Computed values

orthorhombic GaBAsSb in Pmm2, no. 25
functional: r²SCAN
volume: 21 Å³/atom

Sc3Cu2 in I4/mmm, at 4 GPa
functional: SOGGA11
volume: 19 Å³/atom

MgY2Rh2 in Immm, at 6 GPa
functional: HSE
volume: 20 Å³/atom

tetragonal Zr2Sc8CdMg in I4/mmm, no. 139
functional: PET-MAD-S 1.6 (machine-learned potential)
volume: 24 Å³/atom

cubic CoRhFeSi in F-43m, no. 216, +1% [001] uniaxial strain
functional: HSE
volume: 12 Å³/atom

B2 IrY in Pm-3m, no. 221
functional: SevenNet-l3i5 (machine-learned potential)
volume: 20 Å³/atom
observed: volume = 19.65 Å³/atom (diffraction)

cubic CuYCaSi in F-43m, no. 216
functional: GGA-PBEsol
volume: 21 Å³/atom

monoclinic AlAuS2 in P2/c, no. 13
functional: WC
volume: 19 Å³/atom